First-principles data

When C6H4N2Se in P21/c, #14 (at a pressure of 3 GPa) is calculated with rev-vdW-DF2 (remark: doubtful), the hole effective mass (harmonic mean over directions) is 5.256 m₀.
We ran HSE06+D3(BJ) on Hf2VTe6 in C2/m and found that its computed band gap is 0.00 eV.
When SrReF6 in R-3, #148 is calculated with DFT (LDA), the net spin moment is 0.38 μB per atom.
When Pd5Ni4 in Immm, #71 (-2% [100] uniaxial strain) is calculated with SevenNet-0 (machine-learned potential), the mean atomic volume is 13.4 Å³ per atom.
As measured, unstrained Ga2Se3 (β, Cc) has a band gap of 1.98 eV (300 K, electrical). When beta-gallium(III) selenide (+1% [010] uniaxial strain) is calculated with TASK, the computed smallest valence-to-conduction band gap at the same k-point is 2.377 eV.
We ran DFT-r2SCAN on HfTi2Zn2Al2 in C2/m, #12 (+0.75% (001) biaxial strain) and found that its computed band gap is 0.00 eV.
We ran DFT-PBEsol on Co3Au3Sn2 in Pm, #6 and found that its net spin moment is 0.00 μB per atom.
We ran PET-OMAD-S (machine-learned potential) on PtPdLiGa in P4mm, #99 and found that its mean atomic volume is 13.4 Å³ per atom.
When CoNiSi2 in P21, #4 is calculated with DFT-PBEsol (remark: doubtful: the average over energy may be far from the value at the Fermi level itself, and can even change the other way), the D(E) averaged from about 0.2 eV below to about 0.2 eV above EF is 0.407 states/eV per atom.
When SrCaAl2O5 in Cm is calculated with DFT-PBEsol, the heat of formation is -3.08 eV/atom.
When BiZnPTe in R-3m, #166 ((0001) plane strained biaxially by +1%, remaining dimensions unchanged) is calculated with DFT (LDA), the computed smallest valence-to-conduction band gap at the same k-point is 0.489 eV.
We ran optPBE-vdW on PbP2O6F2 in P-3, #147 and found that its computed smallest valence-to-conduction band gap at the same k-point is 2.982 eV.
When Co3CuIn2 in P3m1, #156 is calculated with DFT-HSE06, the computed band gap is 0.00 eV.
When Ti3Sn5 in Pmmm, #47 is calculated with DFT-PBEsol, the heat of formation is -0.19 eV/atom.
When Ni3Co4Ga in P4/mmm, #123 is calculated with mBEEF, the net spin moment is 1.12 μB per atom.
When Ba3SnO (Pm-3m) is measured, the volume is 32.34 Å³/atom (diffraction). When antiperovskite Ba3SnO in Pm-3m, #221 is calculated with DFT (LDA), the mean atomic volume is 30.7 Å³ per atom.